We ran DFT (LDA) on GeBiInTe4 [I-4m2] and found that its volume is 30.7 Å³ per atom.

We ran DFT (r2SCAN) on cubic aluminum antimonide (-1.6% uniaxial strain along [110]) and found that its volume is 29.2 Å³ per atom. When unstrained AlSb (F-43m) is measured, the volume is 28.86 Å³/atom (diffraction).

We ran PET-OMat-S (machine-learned potential) on cubic lanthanum cobaltite and found that its volume is 11.3 Å³ per atom. When it is measured, the volume is 11.15 Å³/atom (diffraction).

We ran DFT-PBE on TiNi martensite and found that its volume is 13.8 Å³ per atom. When it is measured, the volume is 13.70 Å³/atom (diffraction).

We ran CHGNet 0.3.0 (machine-learned potential) on ordered Ga0.5Al0.5N [Cm] (+1% biaxial strain in the (010) plane) and found that its volume is 11.3 Å³ per atom.

We ran PET-MAD-S 1.6 (machine-learned potential) on Sr2SnNbO6 [P4/mmm] and found that its volume is 13.4 Å³ per atom.

When Pb7Sn [Pmm2] is calculated with MACE-MPA-0 (machine-learned potential), the volume is 41.7 Å³ per atom.

When TiWO4 [Pnc2] (-1.6% uniaxial strain along [100]) is calculated with PET-OMAD-S (machine-learned potential), the volume is 10.7 Å³ per atom.

When Pd4SiGe [P-6m2] is calculated with MACE-MPA-0 (machine-learned potential), the volume is 14.9 Å³ per atom.

We ran DFT-PBEsol on ordered Hf0.25Zr0.75C [Pm-3m] (-2.4% biaxial strain in the (110) plane) and found that its volume is 12.2 Å³ per atom.

We ran PET-MAD-S 1.6 (machine-learned potential) on ordered Hf0.5Ti0.5Se2 [Cmmm] (+4.5% uniaxial strain along [100]) and found that its volume is 25.0 Å³ per atom.

We ran DFT-PBE on Fe3Ca4B2C3 [C2/m] and found that its volume is 16.9 Å³ per atom.